Crystal & Symmetry & experiment & Method & Result \\
\hline
CaMgS2 & Cmcm & - & PBEsol & density 2.449 g/cm³; mean nearest-neighbour (NN) spacing 2.520 Å; lattice constant a 4.034 Å; cell parameter along the b axis 15.79 Å; unit-cell edge length c 5.471 Å; minimum distance from Mg to any other atom 2.412 Å \\
W2Nb2CN3 & Amm2 & - & r2SCAN & density 11.94 g/cm³; mean nearest-neighbour (NN) spacing 2.196 Å; lattice constant a 2.846 Å; cell parameter along the b axis 5.847 Å; unit-cell edge length c 10.15 Å; W-site bond length averaged over the 6 nearest neighbours 2.193 Å \\
Li2ZnSnSeTe3 & Cm, No. 8 & - & r2SCAN & density 4.660 g/cm³; mean nearest-neighbour (NN) spacing 2.577 Å; lattice constant a 8.494 Å; cell parameter along the b axis 8.666 Å; unit-cell edge length c 7.654 Å; angle between the a and c axes of the conventional cell 123.4 ° \\
Ir3PtSn8 & Pm-3m & - & r2SCAN & density 10.99 g/cm³; mean nearest-neighbour (NN) spacing 2.759 Å; lattice constant a 6.383 Å; Ir-site bond length averaged over the 8 nearest neighbours 2.756 Å \\
InAl2P2Sb & Imm2 & - & r2SCAN & density 3.955 g/cm³; mean nearest-neighbour (NN) spacing 2.452 Å; lattice constant a 4.091 Å; cell parameter along the b axis 12.44 Å; unit-cell edge length c 5.815 Å; Sb-site bond length averaged over the 4 nearest neighbours 2.704 Å \\
TaMo5Pt2 & P-4m2, No. 115 & - & r2SCAN & density 13.80 g/cm³; mean nearest-neighbour (NN) spacing 2.559 Å; lattice constant a 4.997 Å; unit-cell edge length c 5.064 Å; Ta-site bond length averaged over the 14 nearest neighbours 2.923 Å \\
Ti2As2TeSe & Imm2 & - & r2SCAN & density 6.519 g/cm³; mean nearest-neighbour (NN) spacing 2.649 Å; mean interatomic distance between tellurium and its 4 nearest neighbouring atoms 2.789 Å; mean interatomic distance between selenium and its 4 nearest neighbouring atoms 2.768 Å \\
K3Ag3As2 & R-3m, No. 166 & a = 5.99, c = 21.35 Å (diffraction) & r2SCAN & density 4.440 g/cm³; mean nearest-neighbour (NN) spacing 2.900 Å; lattice constant a 5.972 Å; unit-cell edge length c 21.46 Å; mean interatomic distance between arsenic and its 3 nearest neighbouring atoms 2.557 Å \\
BaSrMgB2S6 & Cm & - & r2SCAN & density 3.189 g/cm³; mean nearest-neighbour (NN) spacing 2.119 Å; lattice constant a 11.30 Å; cell parameter along the b axis 6.404 Å; unit-cell edge length c 7.578 Å; angle between the a and c axes of the conventional cell 118.4 ° \\
TiMo2Al & Ama2, No. 40 & - & r2SCAN & density 7.178 g/cm³; mean nearest-neighbour (NN) spacing 2.542 Å; lattice constant a 5.008 Å; cell parameter along the b axis 6.980 Å; unit-cell edge length c 7.062 Å; Ti-site bond length averaged over the 14 nearest neighbours 2.900 Å \\
Hf2ZrSe4Te2 & P3m1, No. 156 & - & r²SCAN+D3(BJ) & density 6.930 g/cm³; mean nearest-neighbour (NN) spacing 2.721 Å; lattice constant a 3.826 Å; unit-cell edge length c 19.27 Å; Zr-site bond length averaged over the 6 nearest neighbours 2.786 Å \\
HfMo2Si2C5 & P3m1, No. 156 & - & r2SCAN & density 6.550 g/cm³; mean nearest-neighbour (NN) spacing 1.960 Å; lattice constant a 3.210 Å; unit-cell edge length c 13.82 Å; Hf-site bond length averaged over the 4 nearest neighbours 2.122 Å \\
PbMgSSe & C2/m, No. 12 & - & r2SCAN & density 6.065 g/cm³; mean nearest-neighbour (NN) spacing 2.759 Å; lattice constant a 13.73 Å; cell parameter along the b axis 4.008 Å; unit-cell edge length c 6.905 Å; angle between the a and c axes of the conventional cell 99.28 ° \\
ZnGa2HfN4 & I-42m & - & r2SCAN & density 7.375 g/cm³; mean nearest-neighbour (NN) spacing 1.984 Å; lattice constant a 4.576 Å; unit-cell edge length c 9.448 Å; Hf-site bond length averaged over the 4 nearest neighbours 2.044 Å \\
Sr2AuAs & R3m, No. 160 & - & r2SCAN & density 5.591 g/cm³; mean nearest-neighbour (NN) spacing 3.139 Å; lattice constant a 4.525 Å; unit-cell edge length c 22.47 Å; minimum distance from Au to any other atom 3.368 Å \\
NiZn2Si & I-4m2, No. 119 & - & PBEsol & density 7.250 g/cm³; mean nearest-neighbour (NN) spacing 2.601 Å; lattice constant a 3.678 Å; unit-cell edge length c 7.365 Å; Zn-site bond length averaged over the 12 nearest neighbours 2.602 Å \\